First-principles data

compound & functional & atomic volume [A^3/atom] & lab value \\
\hline
hexagonal ZnS & PBE+D3(BJ) & 19.8 & volume 19.81 Å³/atom (diffraction) \\